Computed values

Compound & Symmetry & Case & Theory & Remark & Result & experiment \\
\hline
CuCa & R3̄m & - & SevenNet-l3i5 (machine-learned potential) & - & formation energy -0.1 eV/atom & - \\
CdS & P42/mnm & -3.6% uniaxial strain along [110] & DFT-r2SCAN & - & volume 26 Å³/atom & unstrained CdS (F-43m): volume = 24.81 Å³/atom (diffraction) \\
SnZrBa₂O₆ & P4/mmm & - & DFT-HSE06 & - & theoretical smallest direct gap 4.359 eV & BaZr0.5Sn0.5O3 (alloy, Pm-3m): band gap = 4.2 eV (UV-vis diffuse reflectance at room temperature) \\
Mg₂Cd₂SSe₃ & Amm2 & - & vdW-DF3-opt2 & - & theoretical band gap 1.4 eV & - \\
MgMoS4 & P2/c & - & DFT-PBEsol & - & formation energy -0.6 eV/atom & - \\
Hf₂CaSrO₆ & Imm2 & - & GW (G₀W₀@PBEsol) & - & theoretical smallest direct gap 5.886 eV & - \\
AlIn₂ScN₄ & P2/m & - & DFT-PBEsol & without LO-TO splitting & highest zone-center phonon 635 cm-1 & - \\
NiYP₂ & I4̄m2 & - & DFT-r2SCAN & without LO-TO splitting & highest zone-center phonon 369 cm-1 & - \\
SnGe₃C₂ & P3m1 & -1.6% biaxial strain in the (0001) plane & PBEsol+D3 & - & density of states within about 0.2 eV of the Fermi level 0.158 states/eV per atom & - \\
Mg2Zn3STe4 & R3m & +0.5% biaxial strain in the (11-20) plane & DFT-PBEsol & - & energy relative to the unstrained cell 0.374 meV/atom; mean in-plane stress, positive in tension 0.430 GPa & - \\
VWSiGe & Pmm2 & on the lattice of WTiSiGe & DFT-PBEsol & - & density of states within about 0.2 eV of the Fermi level 0.787 states/eV per atom & - \\
BSi2As & I-42d & -1.5% biaxial strain in the (001) plane & HLE17 & - & theoretical smallest direct gap 0.851 eV & - \\
BaPtSeO6 & P312 & - & DFT-PBEsol & - & lowest optical phonon at the zone centre (negative if imaginary) 90.09 cm⁻¹; mean electronic relative permittivity 4.785; long-wavelength refractive index (mean over directions) 2.187; birefringence (extraordinary less ordinary index) -0.453 & - \\
MgCeSn & I4/mmm & - & PBEsol+SOC & - & density of states within about 0.2 eV of the Fermi level 2.930 states/eV per atom; largest spin moment on one atom 0.681 μB; largest orbital moment on one atom, in size 0.590 μB & MgCeSn (Pnma): ordered moment = 1.45 μB (for Ce, 2 K, neutron powder diffraction) \\
Li₂Ca₃Sr & P4mm & - & DFT-PBEsol & - & lowest optical phonon at the zone centre (negative if imaginary) 55.82 cm⁻¹; resistivity from phonons at 300 K (in the basal plane) 13.33 μΩ cm; resistivity from phonons at 300 K (along c) 14.41 μΩ cm; electron-phonon coupling constant λ 0.159; electrons' mean free path at 300 K 14.87 nm & - \\
B₂Al₂N₃As & Cmm2 & - & MACE-MPA-0 (machine-learned potential) & - & formation energy -0.3 eV/atom & - \\
TiHf₂S₅Se & Cm & - & PET-OMAD-S+D3(BJ) (machine-learned potential) & - & volume 20 Å³/atom & - \\
Ti₂HfO & Cmmm & - & DFT (LDA) & without LO-TO splitting & highest zone-center phonon 573 cm-1 & - \\
Ag₂SbGaO₄ & P3̄m1 & - & DFT-HSE06 & - & lowest optical phonon at the zone centre (negative if imaginary) -95.47 cm⁻¹ & - \\
CdHgS₂ & Cm & - & Stillinger-Weber (force field) & without LO-TO splitting & highest zone-center phonon 370 cm-1 & - \\
aluminum phosphate (AlPO₄) & P2₁ & - & DFT (LDA) & - & theoretical smallest direct gap 5.655 eV & - \\
TiSiO4 & I-4 & +3% biaxial strain in the (001) plane, other dimensions held & DFT-PBEsol & - & energy relative to the unstrained cell 25.95 meV/atom; mean in-plane stress, positive in tension 6.577 GPa & - \\
Al₂In₂PSb₃ & R3m & -2% biaxial strain in the (0001) plane & PET-OMat-S (machine-learned potential) & - & lowest optical phonon at the zone centre (negative if imaginary) 26.46 cm⁻¹ & - \\
Y6C2NO3 & C2/m & at 6 GPa & SevenNet-0 (machine-learned potential) & without LO-TO splitting & highest zone-center phonon 495 cm-1 & - \\
CoGeSTe & Cm & - & DFT-PBEsol & - & mean distance from the Co site to its 6 nearest neighbours 2.484 Å & - \\
Al₃Cu₃Ni₂ & P6̄2m & - & DFT-HSE06 & doubtful: it includes the strain energy of another functional's geometry & formation energy -0.4 eV/atom & - \\
gallium(III) sulfide (Ga₂S₃) & Imm2 & +1% biaxial strain in the (001) plane, other dimensions held & B1WC & - & theoretical smallest direct gap 2.620 eV & unstrained Ga2S3 (Cc): band gap = 3.2 eV \\
AlGaB₂N₄ & Amm2 & -2.25% biaxial strain in the (001) plane & DFT-r2SCAN & - & longest distance from Ga to its first shell of neighbours 1.879 Å; strain normal to the (001) plane 1.447 % & - \\
MoAsP & C2/m & - & DFT-HSE06 & - & theoretical band gap 0.0 eV & - \\
Cr₂YSiP & I4mm & - & TM & not the ground state & density of states within about 0.2 eV of the Fermi level 0.656 states/eV per atom; spin polarisation near the Fermi level 50.86 %; largest spin moment on one atom 1.000 μB & - \\
La₄O₄TeS & Cmmm & - & MN15-L & - & theoretical band gap 2.7 eV & - \\
Sn₄S₂SeTe & I4̄m2 & at 1.5 GPa & DFT-r2SCAN & - & volume 27 Å³/atom & - \\